DFT results

AgNa4Cl5 (space group Immm), -4.5% biaxial strain in the (001) plane; GGA-PBEsol; average volume per atom 20.5 A^3/atom
NaCl-type ErP; TPSS (remark: not the ground state); average volume per atom 22.0 A^3/atom
TlCsBr₃ (space group No. 225); GGA-PBEsol; average volume per atom 37.5 A^3/atom
Al₂Ga₂N₃Sb (space group No. 6); GGA-PBEsol; average volume per atom 14.6 A^3/atom
AlKO₂ (space group No. 227); RPBE; average volume per atom 16.9 A^3/atom [expt.: AlKO2 (Pbca): volume = 14.35 Å³/atom (300 K, diffraction)]
LuLaO₃ (space group No. 156); GGA-PBEsol; average volume per atom 14.3 A^3/atom
zincite (ZnO), -2% uniaxial strain parallel to [112̄0]; PET-MAD-S 1.6 (machine-learned potential); average volume per atom 11.7 A^3/atom [expt.: unstrained ZnO (P63mc): volume = 11.80 Å³/atom (diffraction)]
WTaCO (space group No. 156); PET-OMAD-S (machine-learned potential); average volume per atom 12.5 A^3/atom